How well do first-principles methods describe Ag(VO)2(PO4)2 (P21/c)?

Volume
- calculated, r²SCAN+U: 12.03 Å³/atom
- experiment: 12.06 Å³/atom (diffraction)